First-principles data

r²SCAN+D4 run on (C2H6O)2(Br2) (No. 5) finished: atomic volume = 11.6 A^3/atom
r²SCAN+U run on MoMnO4 (No. 109) finished: atomic volume = 10.8 A^3/atom; vs expt.: MoMnO4 (C2/m): volume 14.23 Å³/atom (diffraction)